Compound	Space group	Case	Functional	Remark	Result	measured
AuIn2Sn2	I4mm, no. 107	-	DFT (PBEsol)	-	theoretical density 9.240 g cm⁻³; nearest-neighbor distance averaged over all atoms 3.107 Å; lattice parameter a 3.315 Å; cell parameter along the c axis 21.71 Å; average nearest-neighbor distance at the 14-coordinate Au site 3.252 Å	-
Mo3Si5C8	P3m1, no. 156	biaxial ε∥ = -0.75%, (0001) plane	PET-MAD-S 1.6 (machine-learned potential)	-	strain energy per atom 1.673 meV atom⁻¹; mean in-plane stress σ∥ (positive = tensile) -3.151 GPa	-
RbLuO2	R-3m, no. 166	-	PBE0@PBE	-	computed minimum direct band gap 6.021 eV	-
HfReS2Te2	Imm2, no. 44	-	PET-MAD-S 1.6 (machine-learned potential)	-	shear modulus (VRH average) 15.85 GPa; VRH-averaged elastic modulus E 42.60 GPa	-
SnHgSeTe	R3m, no. 160	-	PW91	doubtful: it includes the strain energy of another functional's geometry	ΔHf -0.20 eV/atom	-
ordered Ta0.2Nb0.8P	P-6m2, no. 187	biaxial ε∥ = +1%, (0001) plane	PET-MAD-S 1.6 (machine-learned potential)	-	strain energy per atom 2.756 meV atom⁻¹; mean in-plane stress σ∥ (positive = tensile) 2.743 GPa	-
TiSn3S8	R-3m	-	PET-MAD-S 1.6 (machine-learned potential)	-	lowest zone-center optical phonon frequency (negative if imaginary) 58.64 cm⁻¹	-
Mg3FeSi2O8	Pmc21	+2.25% uniaxial strain along [010]	SevenNet-0 (machine-learned potential)	-	strain energy per atom 3.650 meV atom⁻¹; uniaxial tensile stress (negative in compression) 4.803 GPa	-
zinc silicon nitride (ZnSiN2)	P3m1, no. 156	biaxial ε∥ = -0.75%, (0001) plane	GW (G0W0 from PBE)	-	computed minimum direct band gap 2.043 eV	-
h-TiAl2	-	-	PET-OMat-S (machine-learned potential)	-	atomic volume 15.9 Å^3/atom	volume = 16.09 Å³/atom (diffraction)
rock salt rubidium iodide	-	-	PBE+SOC	-	directionally averaged hole effective mass (harmonic mean) 1.036 mₑ	-
Ti2SiGe	Pmmm	-	DFT (PBE)	-	near-Fermi-level density of states (DOS, window half-width ≈ 0.2 eV) 0.582 states/eV per atom	-
PbZnSeTe	R3m, no. 160	-	PBE+D3(BJ)	-	ΔHf -0.24 eV/atom	-
stannite CZGS	I-42m, no. 121	-	PET-OMAD-S (machine-learned potential)	-	ΔHf -0.49 eV/atom	-
ordered PdNiSi0.5Ge1.5	Pm, no. 6	biaxial ε∥ = -3%, (001) plane	LDA (VWN)	-	computed band gap 0.00 eV	-
SnCP2H5I3	Amm2, no. 38	-	r2SCAN meta-GGA	-	lattice parameter a 7.121 Å; unit-cell parameter b 8.573 Å; theoretical density 3.061 g cm⁻³; nearest-neighbor distance averaged over all atoms 1.847 Å	-
Si2CGe	P3m1, no. 156	biaxial ε∥ = +1.5%, (0001) plane	RPBE	-	near-Fermi-level density of states (DOS, window half-width ≈ 0.4 eV) 0.155 states/eV per atom	-
antifluorite magnesium plumbide	-	-	vdW-DF2	-	computed band gap 0.00 eV	-
CuAl7	C2/m, no. 12	biaxial ε∥ = -2.4%, (001) plane	DFT (PBEsol)	-	atomic volume 15.1 Å^3/atom	-
Ba2HgFeS4	P4/mmm, no. 123	biaxial ε∥ = +1%, (110) plane	r2SCAN meta-GGA	-	computed band gap 0.00 eV	-
ordered W0.25Mo0.75Te2	Pmm2, no. 25	-	DFT (PBEsol)	doubtful	electron effective mass m* 0.49 mₑ	-
Ti5NbN6	P-3m1, no. 164	-	SevenNet-0 (machine-learned potential)	-	bulk modulus 280 GPa	-
Al4Te2SeS	Cm	-	PET-OMAD-S+D3(BJ) (machine-learned potential)	-	lowest zone-center optical phonon frequency (negative if imaginary) 38.74 cm⁻¹	-
ZrTi2VSi4	Pmmm	at 3 GPa	DFT-LDA	-	atomic volume 14.0 Å^3/atom	-
Ni2NCl	P3m1, no. 156	-	DFT (PBEsol)	-	ΔHf 0.05 eV/atom	-
GeZr2SiO8	Cmm2	-	DFT (PBE)	-	directionally averaged hole effective mass (harmonic mean) 2.169 mₑ	-
Pb2MgSSe2	Immm, no. 71	ε_biax = +3% in the (010) plane, all other strains zero	DFT (PBEsol)	-	strain energy per atom 20.05 meV atom⁻¹; mean in-plane stress σ∥ (positive = tensile) 3.954 GPa	-
calcium fluoride (CaF2)	Pnma, no. 62	-3% [010] uniaxial strain	PBEsol+D3(BJ)	-	electron effective mass m* 0.57 mₑ	-
PbTi2SnO6	P4/mmm, no. 123	-	MACE-MPA-0+D3(BJ) (machine-learned potential)	-	ΔHf -2.45 eV/atom	-
ordered W0.75Mo0.25S2	P-6m2, no. 187	biaxial ε∥ = -1.5%, (0001) plane	CHGNet 0.3.0+D3(BJ) (machine-learned potential)	-	atomic volume 17.4 Å^3/atom	-
LaLuCO	R3m, no. 160	-	DFT (PBEsol)	-	ΔHf -1.60 eV/atom	-
TiSiC2	P3m1, no. 156	-	SevenNet-0 (machine-learned potential)	-	lowest zone-center optical phonon frequency (negative if imaginary) 78.13 cm⁻¹	-